First-principles data

TiMnO4 [I4_1md]; r2SCAN; mean atomic volume 9.8 A^3/atom
ReSeS [P-1]; r2SCAN+rVV10; mean atomic volume 19.6 A^3/atom
FeBSe3 [Pmma], without spin polarization; r2SCAN+rVV10; mean atomic volume 16.4 A^3/atom
Bi2O3 [P64]; r2SCAN; mean atomic volume 28.2 A^3/atom; vs observed: Bi2O3 (P-421c): volume = 16.88 Å³/atom (diffraction)